Q: What does r2SCAN+rVV10 give for trigonal AlSnN (space group P3m1)?
A: The calculated E_gap is 0.00 eV.

Task: estimate the HSE result for orthorhombic Y5AsP3 (space group Cmcm).
Answer: calculated E_gap 0.00 eV

Task: estimate the HSE result for orthorhombic SrCaSn (space group Pnma).
Answer: calculated E_gap 0.67 eV

Task: estimate the HSE result for orthorhombic Ba3Sr2La10Al6Mo4O35 (space group Immm).
Answer: calculated E_gap 1.12 eV

Task: estimate the HSE result for monoclinic MgZnScAlS5 (space group Pm).
Answer: calculated E_gap 2.59 eV

Task: estimate the HSE result for BiRhO4 (space group I41md).
Answer: calculated E_gap 0.38 eV

Q: What does r2SCAN+rVV10 give for CuMg2InSe4 (space group Cm)?
A: The calculated E_gap is 0.25 eV.

Task: estimate the r2SCAN+rVV10 result for rhombohedral BaCa4Te5 (space group R-3m).
Answer: calculated E_gap 1.70 eV

Q: What does HSE06 with spin-orbit coupling give for tetragonal Ti3Pt4Sb4 (space group I-42m)?
A: The calculated E_gap is 1.38 eV.

Q: What does r²SCAN give for orthorhombic VCoP (space group Pnma)?
A: The calculated E_gap is 0.00 eV.

Task: estimate the HSE result for Li4NbO5 (space group P1).
Answer: calculated E_gap 5.27 eV

Task: estimate the r²SCAN result for orthorhombic Sr3YScAs4 (space group Pnma).
Answer: calculated E_gap 0.98 eV

Task: estimate the HSE result for triclinic GdLuY2RuBr5 (space group P1).
Answer: calculated E_gap 0.00 eV

Task: estimate the r²SCAN result for orthorhombic Zn2GaMoN4 (space group Pmn21).
Answer: calculated E_gap 0.39 eV

Experimentally, ZnSc2S4 (Fd-3m) has a band gap of 2.07 eV (powder, diffuse reflectance).
Task: estimate the HSE result for ZnSc2S4 (space group Fd-3m).
Answer: calculated E_gap 1.57 eV

Task: estimate the r2SCAN+rVV10 result for trigonal SrHgSn (space group P3m1).
Answer: calculated E_gap 0.00 eV

Q: What does r²SCAN give for MgRu2O5 (space group C2/m)?
A: The calculated E_gap is 0.00 eV.

Task: estimate the r²SCAN result for hexagonal barium metagermanate (space group P63/mmc).
Answer: calculated E_gap 4.52 eV

Task: estimate the HSE06+D3 result for cubic Tl3CuTeSe (space group I213).
Answer: calculated E_gap 0.20 eV

Task: estimate the HSE result for monoclinic SrIrO4 (space group P2/c).
Answer: calculated E_gap 2.17 eV

Task: estimate the r²SCAN result for orthorhombic GaHf3N5 (space group Cmcm).
Answer: calculated E_gap 0.45 eV

Task: estimate the r2SCAN+U result for tetragonal Cu8MnTa10F60 (space group I4/m).
Answer: calculated E_gap 2.91 eV

Task: estimate the r2SCAN+rVV10 result for monoclinic Ni2N3O3F7 (space group Cm).
Answer: calculated E_gap 0.64 eV

Task: estimate the r2SCAN+U+rVV10 result for CoSbO3 (space group Pca21).
Answer: calculated E_gap 2.55 eV

Task: estimate the r²SCAN result for monoclinic Sr2CaH6 (space group P21/c).
Answer: calculated E_gap 3.57 eV

Q: What does r2SCAN+rVV10 give for monoclinic CrTeI (space group P21/m)?
A: The calculated E_gap is 1.09 eV.

Q: What does HSE give for tetragonal Y5P4 (space group I4/m)?
A: The calculated E_gap is 0.00 eV.

Q: What does HSE give for monoclinic Na15Sn4ReO18F2 (space group P2)?
A: The calculated E_gap is 1.62 eV.

Q: What does HSE give for tetragonal LiLu(NO3)4 (space group I-4)?
A: The calculated E_gap is 5.74 eV.

Task: estimate the HSE result for trigonal Bi2Zn2Mn3In4Te8 (space group P-3m1).
Answer: calculated E_gap 0.00 eV

Q: What does r2SCANh give for triclinic Fe4Mo2O9 (space group P-1)?
A: The calculated E_gap is 0.77 eV.

Q: What does HSE give for cubic K3DyF6 (space group Fm-3m) (remark: 4f levels left out)?
A: The calculated E_gap is 7.93 eV.